According to r2SCAN, tetragonal Zn₂PtNi in I4/mmm has a r2SCAN electron-phonon resistivity at 300 K in the lowest-resistivity direction of 2.69 micro-ohm cm, a maximum-to-minimum directional resistivity ratio from the r²SCAN functional of 1.83, a r2SCAN electron-phonon resistivity at 77 K in the Ziman approximation of 0.67 micro-ohm cm, a r2SCAN phonon-limited TCR at 300 K of 0.355 % per K, a Drude transport lifetime τtr at T = 300 K of 27.5 fs and a plasma energy ħω_p (r2SCAN) of 6.79 eV.
According to HSE06, rhombohedral ScKSeS in R3̄m has a calculated min. direct gap of 2.84 eV.
According to r2SCAN, trigonal Al₂NdGe₂ in P3̄m1 (remark: 4f moments left out) has a total magnetic moment per atom of 0.00 μB/atom.
According to PBEsol, tetragonal Al₃Hf₅ in I4/mcm has a theoretical density of 10.44 g/cm^3 and a D(EF) of 1.21 per eV per atom.
At the a calculation of effective masses (r2SCAN on HSE06's structure, without spin-orbit coupling) level, K2BaSbH in P4/mmm shows a mh* along the lightest direction of 0.26 m_e, a maximum eigenvalue of the hole effective-mass tensor of 4.44 m_e, a splitting between the top two valence bands at the VBM of 0.00 eV, a minimum CB to CB+1 separation ΔE_min around the CBM of 0.00 eV and a smallest energy separation to the next band among states near the valence band maximum of 0.00 eV.
At the r2SCAN level, tetragonal Cu₂SrGe₂ in I4/mmm shows a solar absorptance αs (flat surface) of 44 %, a plasmonic figure of merit −ε′/ε″ at 633 nm of 0.00, a R at 633 nm of 34 %, a luminous transmittance in daylight (10 nm film) of 39 % and a difference in %R between polarizations (λ = 633 nm) of 4 points.
According to r2SCAN, Li5BCH2 in P-6m2 has an E_f of -0.33 eV atom⁻¹.
According to r2SCAN, CsCu5S3 in Pmma has a mean atomic volume of 18.7 Å³ per atom. Experimentally, CsCu5S3 (Pmma) has a volume of 18.95 Å³/atom (diffraction).
According to r2SCAN, rhombohedral Mo₂InCsO₈ in R3̄ has a theoretical density of 4.28 g/cm^3, an energy above the convex hull of competing phases of 15 meV atom⁻¹ and an atomization energy per atom of 5.23 eV atom⁻¹.
At the r2SCAN+rVV10 level, rhombohedral AlBeMgCl₇ in R3 shows a mean atomic volume of 28.6 Å³ per atom.
According to r2SCAN, orthorhombic SnP₂Se₆ in Fdd2 has a high-frequency relative permittivity of 6.39.
At the r2SCAN level, IrPt2B3 in C2/m shows a mean atomic volume of 11.4 Å³ per atom.